Q: What does HSEsol give for TaLaO4 (C2/c, monoclinic)?
A: The ΔHf is -3.43 eV atom⁻¹.

Task: estimate the r2SCAN result for Sc8O6N (Fm-3m).
Answer: ΔHf -2.84 eV atom⁻¹

Q: What does r2SCAN give for baddeleyite-type HfO2?
A: The ΔHf is -3.80 eV atom⁻¹.
Experiment gives it a formation enthalpy of -1145 kJ/mol (298 K, Barin thermochemical tables).

Task: estimate the PBEsol result for Al12Cu12Sc5 (I-43m, cubic).
Answer: ΔHf -0.31 eV atom⁻¹

Task: estimate the r2SCAN result for Cu2Pb4Se4S (Cm, monoclinic) (ISPIN = 1).
Answer: ΔHf -0.50 eV atom⁻¹

Q: What does r2SCAN give for CdNaSb (Pnma, orthorhombic)?
A: The ΔHf is -0.45 eV atom⁻¹.

Task: estimate the r2SCAN result for ordered Hf0.5Zr0.5O2 (P-4m2, tetragonal).
Answer: ΔHf -3.77 eV atom⁻¹

Q: What does r2SCAN give for Y2Si2O7 (P41212)?
A: The ΔHf is -3.50 eV atom⁻¹.